MACE-MPA-0 (machine-learned potential) predicts that Pb$_{2}$SnNbO$_{6}$ in No. 123 has a lowest optical-branch frequency at the BZ center (negative for an imaginary mode) of -83.15 cm^-1. PET-MAD-S 1.6 (machine-learned potential) gives PbSi$_{5}$C$_{6}$ in No. 156 an E$_{f}$ of 0.12 eV per atom. LDA predicts that K$_{2}$CaC$_{2}$O$_{6}$ in No. 166 (biaxially strained by -1.5% in the (0001) plane) has a V/N of 12.8 A^3/atom. In experiments on unstrained K2CaC2O6 (R-3m), the volume is 13.83 Å³/atom (diffraction). PBEsol gives Ru$_{5}$Si$_{3}$ in No. 55 (biaxially strained by +0.8% in the (001) plane) a V/N of 12.9 A^3/atom.